Computed values

formula  symmetry  measured  theory  remark  result
Cu2CsI3  Cmcm, no. 63  a = 10.505, b = 13.147, c = 6.072 Å (diffraction, on the paper's own axes)  B3LYP  it relaxed far from the starting structure  lattice constant a 11.420 Å; lattice constant b 14.785 Å; lattice constant c 5.952 Å
sylvanite (AuAgTe4)  -  -  PBE0  -  elastic constant C33 74.6 GPa; elastic constant C44 14.4 GPa; elastic constant C66 22.5 GPa